Within r²SCAN+D4, zircon-type LuPO4 (I41/amd, tetragonal) is found to have a calculated smallest valence-to-conduction band separation at the same k-point of 6.93 eV. As measured, it has an optical gap of 8.6 eV (host exciton creation energy).
Within HSE06 hybrid DFT, KP2N3F2 (Pmn21, orthorhombic) is found to have a calculated smallest valence-to-conduction band separation at the same k-point of 6.58 eV.
Li3Zn2SbO6 (C2/m, monoclinic) was studied in HSE06 hybrid DFT, where its calculated smallest valence-to-conduction band separation at the same k-point equals 4.72 eV.
Within HSE06 hybrid DFT, LiTlSe (lithium thallium selenide) (P4/nmm, tetragonal) is found to have a calculated smallest valence-to-conduction band separation at the same k-point of 1.30 eV, a volumetric mass density of 6.41 g/cm3 and an energy relative to competing phases of 33 meV/atom.
Na2Pt(BO3)2 (R-3, rhombohedral) was studied in HSE06 hybrid DFT, where its calculated smallest valence-to-conduction band separation at the same k-point equals 3.91 eV.
orthorhombic SrH2 was studied in HSE06 hybrid DFT, where its calculated smallest valence-to-conduction band separation at the same k-point equals 4.92 eV.
In2SnI4 (indium tin iodide) (Cmmm, orthorhombic) was studied in HSE06 hybrid DFT, where its calculated smallest valence-to-conduction band separation at the same k-point equals 1.36 eV.
Cs3NbS4 (cesium niobium sulfide) (I-43m, cubic) was studied in HSE06 hybrid DFT, where its calculated smallest valence-to-conduction band separation at the same k-point equals 3.38 eV.
Within HSE06 hybrid DFT, Li5TiP3 (lithium titanium phosphide) (Imm2, orthorhombic) is found to have a calculated smallest valence-to-conduction band separation at the same k-point of 2.35 eV.
Na2TlSbS4 (P-421c, tetragonal) was studied in r²SCAN+rVV10, where its calculated smallest valence-to-conduction band separation at the same k-point equals 2.38 eV.
Within HSE06 hybrid DFT, SiBCP (R3m, rhombohedral) is found to have a calculated smallest valence-to-conduction band separation at the same k-point of 2.89 eV.
Within HSE06 hybrid DFT, Li2CeP2 (lithium cerium phosphide) (P-3m1, trigonal) is found to have a calculated smallest valence-to-conduction band separation at the same k-point of 1.81 eV.
LiHfNSe (Pmmn, orthorhombic) was studied in HSE06 hybrid DFT, where its calculated smallest valence-to-conduction band separation at the same k-point equals 2.58 eV.
Within r2SCAN meta-GGA, Ca3Al2As4 (calcium aluminum arsenide) (C2/c, monoclinic) is found to have a calculated smallest valence-to-conduction band separation at the same k-point of 1.45 eV.
Within HSE06 hybrid DFT, Ba2Si (barium silicide) (Pnma, orthorhombic) is found to have a calculated smallest valence-to-conduction band separation at the same k-point of 0.32 eV, a volumetric mass density of 4.34 g/cm3 and an energy relative to competing phases of -33 meV/atom.
Within HSE06 hybrid DFT, YSnSbO6 (P21/c, monoclinic) is found to have a calculated smallest valence-to-conduction band separation at the same k-point of 3.34 eV and a volumetric mass density of 6.31 g/cm3.
CdSnTeO6 (P312, trigonal) was studied in HSE06 hybrid DFT, where its calculated smallest valence-to-conduction band separation at the same k-point equals 1.87 eV, its volumetric mass density equals 7.01 g/cm3 and its energy relative to competing phases equals 201 meV/atom.
In2TeSe4 (I4/m, tetragonal) was studied in HSE06 hybrid DFT, where its calculated smallest valence-to-conduction band separation at the same k-point equals 2.21 eV.
Within HSE06 hybrid DFT, chalcostibite CuSbS2 (Pnma) is found to have a calculated smallest valence-to-conduction band separation at the same k-point of 1.67 eV. In the lab, CuSbS2 (Pnma) shows a smallest direct gap of 1.45 eV (powder, diffuse reflectance).
Within HSE06 hybrid DFT, InGaO3 (Ibca) is found to have a calculated smallest valence-to-conduction band separation at the same k-point of 3.13 eV. In the lab, InGaO3 (β-Ga2O3 type, C2/m) shows a band gap of 3.3 eV (approximate).
Mg(ClO2)2 (P-1, triclinic) was studied in r2SCAN meta-GGA, where its calculated smallest valence-to-conduction band separation at the same k-point equals 2.93 eV.
Within HSE06 hybrid DFT, CaGa2As2 (P63/mmc) is found to have a calculated smallest valence-to-conduction band separation at the same k-point of 0.73 eV.
Li2WO4 (lithium tungsten oxide) (P-1, triclinic) was studied in HSE06 hybrid DFT, where its calculated smallest valence-to-conduction band separation at the same k-point equals 4.97 eV.
Within HSE06 hybrid DFT, Cs2RbAg3As2 (R-3m) is found to have a calculated smallest valence-to-conduction band separation at the same k-point of 2.21 eV.